Computed values

LaCo$_3$Cu$_2$ (No. 191) was studied in DFT-r2SCAN, where its volume per atom equals 14.9 Å³/atom.
As measured, VOF2 (phase not stated) has a density of 3.396 g/cm³ (293 K, pycnometry). vanadium oxydifluoride (No. 46) was studied in DFT-PBE, where its ρ$_{calc}$ equals 3.27 g cm⁻³, its decomposition energy ΔE$_d$ (compound minus competing phases) equals -2 meV atom⁻¹, its E$_{coh}$ equals 5.43 eV/atom and its DOS(E$_F$) equals 0.52 per eV per atom.
Within r2SCAN+rVV10, Li$_7$N$_2$Br (No. 187) is found to have a ρ$_{calc}$ of 2.09 g cm⁻³ and an E$_{coh}$ of 2.96 eV/atom.
Sr2YInTe4 (C2/m) was studied in DFT-r2SCAN, where its formation energy per atom equals -1.56 eV/atom.
Within DFT-r2SCAN, the Nb$_3$Au$_2$(001) surface (No. 139) is found to have a surface energy per unit area of 1.62 J/m2.
Ba$_2$YGaPo$_5$ (No. 36) was studied in DFT-HSE06, where its calculated VBM–CBM gap equals 0.57 eV.
Experimentally, K2SiF6 (Fm-3m) has an optical gap of 9.6 eV (powder, 7.3 K, exciton peak in synchrotron VUV luminescence excitation spectrum). Within DD-r2SCANH, demartinite (potassium hexafluorosilicate) is found to have a calculated VBM–CBM gap of 14.10 eV.
Within r2SCAN+rVV10, LiNb(AsO4)2 (C2/m) is found to have a bulk elastic modulus of 41 GPa.
NaCl-type lanthanum monoxide was studied in DFT-PBE, where its ρ$_{calc}$ equals 7.48 g cm⁻³, its decomposition energy ΔE$_d$ (compound minus competing phases) equals 29 meV atom⁻¹, its E$_{coh}$ equals 6.50 eV/atom and its DOS(E$_F$) equals 0.55 per eV per atom.
LiLuO$_2$ (No. 15) was studied in DFT-HSE06, where its calculated smallest direct gap equals 6.01 eV.
Within r2SCAN+U, BaFeAlO$_4$ (No. 5) is found to have a calculated smallest direct gap of 3.68 eV.
Within PBEsol+DMFT at 600 K, paramagnetic, ZnFeOCl$_3$ (No. 115) (double counting: following, kelvin: 600) is found to have a calculated paramagnetic-phase band gap from dynamical mean-field theory of 4.2 eV, a maximum persistent local moment μ$_{loc}$ (one Cartesian component, paramagnetic DMFT) of 4.7 μB and a largest unscreened (instantaneous) local moment along one axis within DMFT of 4.74 μB.